Simulation summary

BiSbSe3, two-dimensional (2D) nanosheet / PBE+D3(BJ) (remark: without LO-TO splitting) / top zone-centre optical mode: 202 cm^-1
MoN2Nb [P-3m1] / PET-MAD-S 1.6 (machine-learned potential) (remark: without LO-TO splitting) / top zone-centre optical mode: 561 cm^-1
GaSb2Sc [P3m1] / GGA-PBEsol (remark: without LO-TO splitting) / top zone-centre optical mode: 251 cm^-1
In3P2Sb [P3m1] / GGA-PBEsol (remark: without LO-TO splitting) / top zone-centre optical mode: 316 cm^-1 [lab value: In3P2Sb (alloy, F-43m): highest zone-centre phonon 295 cm⁻¹ (film, room-temperature Raman scattering)]
C2SiTi [P63mc], +1% biaxial strain in the (0001) plane / PET-OMAD-S (machine-learned potential) (remark: without LO-TO splitting) / top zone-centre optical mode: 778 cm^-1
CuGaO2 [P-6m2] / MACE-MPA-0 (machine-learned potential) (remark: without LO-TO splitting) / top zone-centre optical mode: 413 cm^-1 [lab value: CuGaO2 (rhombohedral delafossite, R-3m): highest zone-centre phonon 729 cm⁻¹ (Raman spectroscopy)]
Mo2Si6W [C222] / PET-OMAD-S (machine-learned potential) (remark: without LO-TO splitting) / top zone-centre optical mode: 409 cm^-1
ordered W0.5Mo0.5Pt [Pmm2] / MACE-MPA-0 (machine-learned potential) (remark: without LO-TO splitting) / top zone-centre optical mode: 179 cm^-1
MnO3Zn [I4/mcm] / PET-OMat-S (machine-learned potential) (remark: without LO-TO splitting) / top zone-centre optical mode: 795 cm^-1
CaCl2 [R-3m] / vdW-DF-C09 (remark: without LO-TO splitting) / top zone-centre optical mode: 232 cm^-1
Al2AsP [P-4m2], +3% uniaxial strain along [001] / PBE+D3(BJ) (remark: without LO-TO splitting) / top zone-centre optical mode: 413 cm^-1
Hf2KLaO6 [I-42m], +1.5% uniaxial strain along [001] / GGA-PBEsol (remark: without LO-TO splitting) / top zone-centre optical mode: 786 cm^-1
KPZn [P63/mmc], -1% biaxial strain in the (0001) plane / GGA-PBE (remark: without LO-TO splitting) / top zone-centre optical mode: 327 cm^-1
B2 RuTa [Pm-3m] / GGA-PBEsol (remark: without LO-TO splitting) / top zone-centre optical mode: 143 cm^-1
ordered In0.5Ga0.5N [P3m1], +2% biaxial strain in the (0001) plane, other dimensions held / GGA-PBEsol (remark: without LO-TO splitting) / top zone-centre optical mode: 615 cm^-1
Hf2KLaSe6 [P4/mmm] / revPBE (remark: without LO-TO splitting) / top zone-centre optical mode: 254 cm^-1
S5TaV [Pmm2] / GGA-PBE (remark: without LO-TO splitting) / top zone-centre optical mode: 608 cm^-1
Ag2AlBiCo2 [P3m1] / SevenNet-l3i5 (machine-learned potential) (remark: without LO-TO splitting) / top zone-centre optical mode: 343 cm^-1
InO3Sc [R3c], -1.5% biaxial strain in the (0001) plane / GGA-PBE (remark: without LO-TO splitting) / top zone-centre optical mode: 625 cm^-1
NbO4Sc [P-4m2] / GGA-PBE (remark: without LO-TO splitting) / top zone-centre optical mode: 636 cm^-1
ordered CdSe0.5Te0.5 [R3m], on the lattice of Hg2SeTe / Stillinger-Weber (force field) (remark: without LO-TO splitting) / top zone-centre optical mode: 241 cm^-1
rutile (O2Ti), +1.5% biaxial strain in the (100) plane / LDA (remark: without LO-TO splitting) / top zone-centre optical mode: 811 cm^-1 [lab value: unstrained O2Ti (rutile, P42/mnm): highest zone-centre phonon 826 cm⁻¹ (Raman)]
AlIn2P2Sb [I-4m2], +1.5% biaxial strain in the (001) plane / GGA-PBE (remark: without LO-TO splitting) / top zone-centre optical mode: 352 cm^-1
ordered In0.5Al0.5P [P-4m2], +1% uniaxial strain along [001], other dimensions held / GGA-PBEsol (remark: without LO-TO splitting) / top zone-centre optical mode: 406 cm^-1